orthorhombic strontium thorate [No. 62] by HSE06 → theoretical direct band gap 5.49 eV
orthorhombic potassium tin trichloride [No. 19] by HSE06 → theoretical direct band gap 4.42 eV
monoclinic vanadia [No. 5] by r2SCAN → total (electronic + ionic) dielectric constant 48 [observed: V2O5 (Pmmn): static permittivity 14]
Mo5NiGe2 [I4/mcm] by PBEsol → atomic volume 14 Å³/atom
tetragonal Sc2Zr5Ir3 [No. 127] by r2SCAN → atomic volume 21 Å³/atom
Tc3O8F5 [P-1] by r2SCAN+rVV10 → E_f -1.7 eV atom⁻¹
cubic diberyllium carbide [No. 225] by HSE06 → theoretical direct band gap 5.17 eV, mass density 2.50 g/cc [observed: density 2.44 g/cm³ (given as specific gravity)]
hexagonal Ba4BeO3Te2 [No. 194] by r2SCAN with independent particles and HSE06's gap, at long wavelengths → static birefringence Δn (IPA) 0.007, long-wavelength refractive index (IPA) 2.11
zinc blende mercuric sulfide by HSE06 → theoretical VBM–CBM gap 0.4 eV [observed: HgS (F-43m): optical gap 0.54 eV (film, absorption edge from transmission and reflection)]
orthorhombic nickel digermanide [No. 64] by r2SCAN → solar absorptance αs (flat surface) 39 %, −ε1/ε2 at 300 nm 0.34, R(300 nm) 60 %, luminous transmittance in daylight (10 nm film) 15 %, ΔR between polarizations at 300 nm 2 points, Ep,mid/Ep,max of the three principal plasma energies 0.98
rhombohedral Li2Ca2(CO3)3 [No. 146] by r2SCAN → net spin moment 0.0 μ_B/atom
tetragonal CuGaCl4 [No. 112] by r2SCAN+rVV10 → minimum optical phonon frequency at q = 0 50 cm^-1, frequency of the highest optical mode at the Γ point (LO–TO splitting included) 387 cm^-1